compound; symmetry; case; measured; method; remark; result
zinc-blende AlAs; F-43m; +0.75% biaxial strain in the (001) plane; unstrained AlAs (zincblende, F-43m): band gap = 2.15 eV (300 K, indirect); DFT-HSE06; -; calculated E_gap 2.04 eV
trigonal Ag2AuSn2 intermetallic; #156; -; -; DFT-HSE06; -; DOS near EF (about ±0.2 eV) 0.334 states/eV per atom
tetragonal cesium gold bromide (Cs5AuBr4); #139; -; -; HISS; -; calculated minimum direct band gap 3.286 eV
In4NAs3; Amm2; -0.75% biaxial strain in the (001) plane; -; v2-sregTM; -; calculated E_gap 0.00 eV
molybdite (molybdenum(VI) oxide); -; -; volume = 12.68 Å³/atom (diffraction); DFT-r2SCAN; -; mean atomic volume 12.8 Å³ per atom
hexagonal SnAg4In3 intermetallic; #187; -; -; DFT-r2SCAN; -; enthalpy of formation 0.09 eV atom⁻¹
Ti2CuPd5; I4/mmm; -3.6% biaxial strain in the (001) plane; -; PBEsol+DMFT; -; "maximum long-time d-shell magnetic moment in the paramagnetic phase 0.489 μB; largest equal-time local magnetic moment of any d shell 1.654 μB; mass enhancement m*/m 1.365"
tetragonal IrCu3 intermetallic; #139; -; -; DFT-PBEsol; -; "frequency of the lowest Γ-point optical mode (negative values denote imaginary frequencies) 144.9 cm⁻¹; phonon contribution to the basal-plane electrical resistivity at 300 K 14.59 micro-ohm cm; c-axis electron-phonon resistivity at 300 K 29.99 micro-ohm cm; EPC constant λ 0.180; electron mean free path λ (300 K) 7.988 nm"
hexagonal rubidium zinc phosphide (RbZnP); #187; -; -; MS1; -; effective mass of electrons 0.16 mₑ
TiHf2NbC2; Pm; -; -; DFT-r2SCAN; -; enthalpy of formation -0.72 eV atom⁻¹
orthorhombic ordered Hg0.5Zn0.5S; #26; -; -; DFT (LDA); -; effective mass of electrons 0.07 mₑ
GaAl3N4; P3m1; -; -; DFT-r2SCAN; -; mean atomic volume 10.7 Å³ per atom
tetragonal ordered BeSn0.5Ge0.5As2; #82; -; -; WC; -; hole eff. mass (directional harmonic avg.) 0.158 mₑ
Hf2MnRh; P4/mmm; +1.6% uniaxial strain along [110]; -; SevenNet-l3i5 (machine-learned potential); -; mean atomic volume 17.0 Å³ per atom
orthorhombic nickel cadmium oxide (NiCd3O4); #47; -; -; HSE12s; doubtful; hole eff. mass (directional harmonic avg.) 0.682 mₑ
cubic CdRhPdZn intermetallic; #216; -; -; LDA (VWN); -; "DOS near EF (about ±0.2 eV) 0.238 states/eV per atom; Fermi-surface average of vF 7.556 10⁵ m/s"
rhombohedral ordered ZnS0.4Se0.4Te0.2; #160; ε_biax = +1.5% in the (10-10) plane; -; DFT-r2SCAN; -; "c-axis lattice parameter 49.74 Å; ρ 4.892 g/cm³; average nearest-neighbor distance 2.413 Å; shortest bond length from Zn to its first coordination sphere 2.337 Å; longest center-to-vertex distance in the Zn coordination polyhedron 2.662 Å; strain component in the direction normal to (10-10) -1.133 %"
hcp Rb; P63/mmc; -; Rb (bcc, Im-3m): bulk modulus = 2.5 GPa; DFT-PBEsol; -; bulk modulus B0 3 GPa
hexagonal scandium nickel telluride (Sc2Ni2Te); #187; -; -; DFT-r2SCAN; -; bulk modulus B0 91 GPa
Ti4RhAu3; I4/mmm; -; -; HSE12; -; calculated E_gap 0.00 eV
triclinic ordered BeZn1.5Cd0.5Te3; #1; -; -; HISS; -; "hole eff. mass (directional harmonic avg.) 0.271 mₑ; GH 28.83 GPa; E_Hill 73.27 GPa; Γ-point frequency of the computational cell's topmost phonon branch 455.7 cm⁻¹; BeCd2Te3–BeZn2Te3 mixing energy (Cc endmembers as reference) 5.483 meV per atom; Poisson's ratio (Hill) 0.271"
trigonal Mg3Be3Se4Te2; #156; -; -; DFT-PBEsol; -; effective mass of electrons 0.21 mₑ
monoclinic Be2F3I; #8; -; -; rVV10; -; "GH 6.74 GPa; E_Hill 17.44 GPa; Poisson's ratio (Hill) 0.293"
trigonal Al2BP3; #156; ε_biax = -1.5% in the (0001) plane; -; DFT-HSE06; -; calculated minimum direct band gap 2.270 eV
rhombohedral Y3NO3; #166; -; -; DFT-PBEsol; -; "elastic stiffness c13 97.28 GPa; elastic stiffness c33 230.7 GPa; elastic stiffness c44 52.34 GPa; Poisson's ratio (Hill) 0.339; longitudinal sound speed in the polycrystalline material 6.445 km/s; polycrystalline transverse sound velocity 3.179 km/s"
orthorhombic VWIrNi intermetallic; #47; -; -; MS0; -; mean atomic volume 13.1 Å³ per atom
monoclinic TiSnS3Se; #12; -; -; DFT-r2SCAN; -; "ρ 4.166 g/cm³; average nearest-neighbor distance 2.495 Å; lattice parameter along the a axis 12.67 Å; b 7.093 Å; c-axis lattice parameter 7.373 Å; lattice angle β of the conventional cell 124.7 deg"
InGa2Al3As6; P3m1; -; -; PET-OMat-S (machine-learned potential); -; mean atomic volume 24.6 Å³ per atom
rhombohedral ordered Sc0.5In0.5N; #166; ε_biax = +2.4% in the (0001) plane; -; PBEsol on HSE06 bands + SOC; doubtful; "electron mobility (directional average, 300 K) 789.0 cm² V⁻¹ s⁻¹; electron mobility (strain-plane average, 300 K) 750.5 cm² V⁻¹ s⁻¹; cross-plane electron mobility (normal to the strained plane, 300 K) 865.9 cm² V⁻¹ s⁻¹; hole mobility at 300 K averaged over x, y and z 77.02 cm² V⁻¹ s⁻¹; μh (strain-plane average, 300 K) 55.44 cm² V⁻¹ s⁻¹; hole mobility μh normal to the plane of strain at 300 K 120.2 cm² V⁻¹ s⁻¹"
trigonal GaBNP; #156; ε_biax = -3.6% in the (0001) plane; -; DFT-PBEsol; without LO-TO splitting; highest optical phonon frequency at Γ 927 cm⁻¹
cubic ordered Ca3Si0.5Ge0.5O; #225; -; -; DFT-r2SCAN; doubtful: the gap is so narrow that the bands may be inverted; effective mass of electrons 0.05 mₑ
monoclinic thallium rubidium bismuth sulfide (TlRbBi2S4); #5; -; -; DFT-PBEsol; -; effective mass of electrons 0.37 mₑ